Rb₄Ge(P₂Se₆)₂ (Pca2₁, No. 29) by revPBE (remark: it relaxed far from the starting structure) -> lattice parameter along the a axis 15.516 angstrom, lattice constant b 8.103 angstrom, unit-cell edge length c 25.645 angstrom; vs expt.: a = 14.188, b = 7.357, c = 24.291 Å (293 K, diffraction, on the paper's own axes)
CdI2-type vanadium dichloride (P3̄m1, No. 164) by LAK -> lattice parameter along the a axis 3.662 angstrom, unit-cell edge length c 5.792 angstrom; vs expt.: a = 3.6 Å
BaCuTeF (P4/nmm, No. 129) by SCAN -> lattice parameter along the a axis 4.396 angstrom, unit-cell edge length c 9.405 angstrom; vs expt.: a = 4.43, c = 9.371 Å (cell quoted from ICSD entry 245624)
monoclinic zirconium oxide (P2₁/c, No. 14) by rVV10 -> lattice parameter along the a axis 5.208 angstrom, lattice constant b 5.270 angstrom, unit-cell edge length c 5.396 angstrom, β 99.33 degrees; vs expt.: a = 5.147, b = 5.205, c = 5.319 Å (powder XRD, on the paper's own axes)
Au2HfAl (Fm-3m) by optB86b-vdW -> lattice parameter along the a axis 6.573 angstrom; vs expt.: a = 6.55 Å (Cu2AlMn type, from two-phase alloy of this nominal composition, X-ray powder diffraction)
C14 Laves phase NbFe₂ (P6₃/mmc, No. 194) by GGA-PBE -> lattice parameter along the a axis 4.789 angstrom, unit-cell edge length c 7.892 angstrom; vs expt.: a = 4.834 Å (MgZn2 type)
calcium magnesium disilicate diopside by r2SCANh -> lattice parameter along the a axis 9.739 angstrom, lattice constant b 8.887 angstrom, unit-cell edge length c 5.247 angstrom, β 105.95 degrees; vs expt.: a = 9.743, b = 8.923, c = 5.251 Å (on the paper's own axes)
ZnTe (zinc telluride) by optB88-vdW -> lattice parameter along the a axis 6.166 angstrom; vs expt.: a = 6.101 Å
BaMgF4 (Cmc21) by vdW-DF2 -> lattice parameter along the a axis 4.204 angstrom, lattice constant b 14.821 angstrom, unit-cell edge length c 5.950 angstrom; vs expt.: a = 4.119, b = 14.463, c = 5.811 Å (10 K, diffraction, on the paper's own axes)
Cs₂CdGe₃S₈ (P2₁2₁2₁, No. 19) by r2SCANh -> lattice parameter along the a axis 7.487 angstrom, lattice constant b 13.032 angstrom, unit-cell edge length c 17.179 angstrom; vs expt.: a = 7.419, b = 12.51, c = 17.084 Å (293 K, diffraction, on the paper's own axes)
ScNi2 (Fd-3m) by PBE+D3 -> lattice parameter along the a axis 6.824 angstrom; vs expt.: a = 6.906 Å (diffraction)
A15 V₃Sn by HSE06 -> lattice parameter along the a axis 5.090 angstrom; vs expt.: a = 4.94 Å (powder)